GLLB-SC gives tetragonal TiSi5N8 (I-4) (remark: doubtful) a conduction-band effective mass of 3.50 m₀. DFT-PBEsol gives tetragonal Cu2OSe (P-4m2) (shear strain of +2.25% between the [100] and [001] directions) a N(E) within ~0.2 eV of EF of 0.438 states/eV per atom and an average vF of 4.727 10⁵ m/s. MACE-MPA-0 (machine-learned potential) predicts that trigonal Au3Ag2Cu2In2 (P3m1) has a lowest zone-center optical phonon frequency (negative if imaginary) of 32.24 cm-1. DFT-r2SCAN gives trigonal TaWSi2C4 (P3m1) ((0001)-plane biaxial strain: -0.8%) a N(E) within ~0.2 eV of EF of 0.360 states/eV per atom, a strain-induced change in total energy of 2.088 meV/atom and an average of the two in-plane principal stresses (tension taken as positive) of -3.476 GPa. PBEsol+D3 predicts that NaLiMg2F6 (Amm2) (-1% biaxial strain in the (100) plane) has an average volume per atom of 10.2 Å³ per atom. r2SCAN+rVV10 gives zinc-blende CdSe (F-43m) (+1% biaxial strain in the (001) plane) a calculated lowest direct band-gap energy E_dir of 0.935 eV. When unstrained CdSe (zincblende, F-43m) is measured, the band gap is 1.7 eV (300 K). PBE+D3(BJ) gives InTaCl8 (P2) an average volume per atom of 27.8 Å³ per atom. DFT-PBEsol gives β-NaS ((0001)-plane biaxial strain: -0.5%) (remark: doubtful) a mean clamped-ion dielectric constant of 4.336 and a polarization-averaged long-wavelength refractive index of 2.082. DFT-PBEsol predicts that CsCl-type KI ((110)-plane biaxial strain: +1.6%) has a crystallographic density Dx of 3.573 g/cc, a mean nearest-neighbour distance of 3.652 Å, a shortest center-to-vertex distance in the I coordination polyhedron of 3.652 Å, a longest I bond length in the first coordination shell of 3.723 Å and a strain perpendicular to the (110) plane of -1.347 %. Measurements on unstrained KI (Fm-3m) find a density of 3.13 g/cm³ (theoretical density). DFT (LDA) predicts that tetragonal ordered CuCl0.5I0.5 (P4mm) (remark: doubtful: it includes the strain energy of another functional's geometry) has an E_form of -0.40 eV per atom. DFT-r2SCAN predicts that PbTiO3 (Imma) has an E_form of -2.56 eV per atom. As measured, PbTiO3 (P4mm) has a formation enthalpy of -1194 kJ/mol, or -2.476 eV/atom (298 K, Kubaschewski's thermochemical tables). SevenNet-0 (machine-learned potential) gives tetragonal Pb2HfSnO6 (P4/mmm) (remark: without LO-TO splitting) a highest optical phonon frequency at Γ of 724 cm-1. revTPSS gives a sheet of FeCl3 a VBM depth below vacuum of 7.40 eV. GFN1-xTB (tight binding) predicts that orthorhombic CoNi3Si8 (Pmmm) has an average volume per atom of 14.6 Å³ per atom. DFT-PBE predicts that Co4HfZrSi4 (C2/m) (-2.4% biaxial strain in the (001) plane) has a N(E) within ~0.2 eV of EF of 0.557 states/eV per atom, a strain-induced change in total energy of 17.91 meV/atom and an average of the two in-plane principal stresses (tension taken as positive) of -9.189 GPa. DFT-PBE predicts that orthorhombic Al5NP4 (Imm2) has a mh* (harmonic average over directions) of 0.440 m₀, a Voigt–Reuss–Hill shear modulus of 52.58 GPa and an E_VRH of 132.5 GPa. DFT-PBE predicts that tetragonal rutile SnO2 (uniaxial strain ε = -1.5% along [100]) (remark: without LO-TO splitting) has a highest optical phonon frequency at Γ of 690 cm-1. As measured, unstrained SnO2 (rutile (cassiterite), P42/mnm) has a highest zone-centre phonon of 773 cm⁻¹ (Raman). DFT (LDA) gives zinc blende ZnS (F-43m) (uniaxial strain ε = -1% along [111]) (remark: doubtful) a uniaxial stress (tension positive) of -1.389 GPa. DFT-PBEsol predicts that Hf4CoIr3Sb4 (P-43m) has a B0 of 167 GPa. DFT-PBE predicts that B2 CoFe (Pm-3m) has a net magnetization of 2.26 μ_B/atom. When it is measured, the saturation moment per atom is 2.42 μB (magnetization). SevenNet-l3i5 (machine-learned potential) gives Mg2Bi (P6/mmm) (remark: doubtful: it relaxed to a cell whose proportions differ from the given one's by over 8%) an E_form of 0.03 eV per atom. optB88-vdW predicts that orthorhombic TiAlAs (Fdd2) ((001)-plane biaxial strain: +1.2%) has an average volume per atom of 16.4 Å³ per atom. MACE-MPA-0 (machine-learned potential) predicts that monoclinic HfNbV2O8 (C2/m) has a lowest zone-center optical phonon frequency (negative if imaginary) of -351.4 cm-1. DFT-PBE predicts that PbSiP2 (P3m1) (remark: doubtful: the gap is so narrow that the bands may be inverted) has a conduction-band effective mass of 0.34 m₀. DFT-PBEsol predicts that Ga3P2Sb (P3m1) (on the lattice of In3P2Sb) has a mean nearest-neighbour distance of 2.555 Å and a mean bond length between the Ga site and its 4 nearest neighbours of 2.641 Å. HSE06@PBE gives an isolated sheet of In2Ga2SSe3 (remark: doubtful) an electron affinity (EA) of 3.87 eV. SevenNet-0 (machine-learned potential) gives α-cristobalite SiO2 (uniaxial strain ∥ [001]: -1.5%, transverse dimensions constant) (remark: without LO-TO splitting) a highest optical phonon frequency at Γ of 1161 cm-1. Measurements on unstrained SiO2 (P41212) find a highest zone-centre phonon of 1196 cm⁻¹ (powder, infrared spectroscopy). PET-MAD-S 1.6 (machine-learned potential) gives trigonal ordered HgS0.75Se0.25 (P3m1) an elastic stiffness constant C44 of 10.80 GPa, a ν_VRH of 0.384, a polycrystalline longitudinal elastic wave velocity vl of 3.028 km/s, an aggregate shear-wave velocity VS of 1.312 km/s and a ΘD (elastic) of 147.1 K. Stillinger-Weber (force field) gives wurtzite GaN (P6_3mc) (uniaxial strain ε = +2% along [1-100]) an average volume per atom of 11.6 Å³ per atom. In experiments on unstrained GaN (P63mc), the volume is 11.52 Å³/atom (diffraction). DFT (LDA) predicts that tetragonal InBN2 (P-4m2) (uniaxial strain ∥ [110]: +1.5%, transverse dimensions constant) has a lowest zone-center optical phonon frequency (negative if imaginary) of 252.3 cm-1. MACE-MPA-0 (machine-learned potential) predicts that hexagonal TiV (P-6m2) has an E_form of 0.20 eV per atom. GFN1-xTB (tight binding) gives trigonal Ga2AlP3 (P3m1) ((0001)-plane biaxial strain: +2.4%) a lowest zone-center optical phonon frequency (negative if imaginary) of 46.76 cm-1.